{"compound": "barium copper oxide Ba2Cu2O3", "space_group": "C2/m", "method": "HSE06", "computed E_gap [eV]": 3.53}
{"compound": "TiCoGa5", "space_group": "P4/mmm", "method": "BEEF-vdW", "computed E_gap [eV]": 0.00}
{"compound": "Bi3O3SBr", "space_group": "Pmn21", "method": "HSE06", "computed E_gap [eV]": 1.72}
{"compound": "stolzite (PbWO4)", "lab value": "band gap = 3.9 eV (scheelite)", "method": "HSE06+D3", "computed E_gap [eV]": 4.40}
{"compound": "ordered Pb3I1.5Br5.5", "space_group": "C2/m", "method": "r²SCAN+rVV10", "computed E_gap [eV]": 1.84}
{"compound": "lead zirconium oxide PbZrO3", "space_group": "R3c", "method": "HSE06", "computed E_gap [eV]": 4.13}
{"compound": "ordered Sc0.5Ga0.5N", "space_group": "R3m", "method": "HSE06+D3", "computed E_gap [eV]": 3.41}
{"compound": "CsSbO3", "space_group": "P-31c", "method": "HSE06", "computed E_gap [eV]": 4.11}
{"compound": "BaGa2GeSe6", "space_group": "P1", "lab value": "BaGa2GeSe6 (alloy, R3): band gap = 2.22 eV", "method": "r²SCAN+rVV10", "computed E_gap [eV]": 2.26}
{"compound": "cesium strontium palladium antimonide CsSrPd3Sb3", "space_group": "C2/m", "method": "r²SCAN+rVV10", "computed E_gap [eV]": 0.00}
{"compound": "AgCdInS3", "space_group": "Cc", "method": "r²SCAN", "computed E_gap [eV]": 1.04}
{"compound": "Ba3Y2O5Se", "space_group": "Pmm2", "method": "HSE06", "computed E_gap [eV]": 3.74}
{"compound": "calcium mercury oxide CaHgO2", "space_group": "R-3m", "method": "DD-r²SCANH with spin-orbit coupling", "computed E_gap [eV]": 4.70}
{"compound": "ordered LiBr0.25Cl0.75", "space_group": "P-43m", "method": "DD-RSH-CAM with spin-orbit coupling", "computed E_gap [eV]": 8.97}
{"compound": "beta-CuI", "space_group": "P-3m1", "lab value": "CuI (F-43m): band gap = 3.0 eV", "method": "HSE06+D3", "computed E_gap [eV]": 2.96}
{"compound": "HfNF", "space_group": "P21/c", "method": "HSE06", "computed E_gap [eV]": 3.67}
{"compound": "InGeTaO6", "space_group": "P312", "method": "DD-r²SCANH with spin-orbit coupling", "computed E_gap [eV]": 5.37}
{"compound": "Sc2CBr2", "space_group": "R-3m", "method": "HSE06", "computed E_gap [eV]": 1.50}
{"compound": "iridium aluminum boride Ir2AlB2", "space_group": "I4/mmm", "method": "PBE", "computed E_gap [eV]": 0.00}
{"compound": "HfGeS4", "space_group": "P2/m", "method": "HSE06", "computed E_gap [eV]": 1.47}
{"compound": "calcium zirconium nitride Ca2Zr5N8", "space_group": "C2/m", "method": "HSE06", "computed E_gap [eV]": 0.25}
{"compound": "HfSnGeS6", "space_group": "P312", "method": "HSE06", "computed E_gap [eV]": 1.44}
{"compound": "Rb2CF6", "space_group": "P-421m", "method": "HSE06", "computed E_gap [eV]": 7.02}
{"compound": "Tl3SeBr", "space_group": "Pnma", "method": "r²SCAN", "computed E_gap [eV]": 1.22}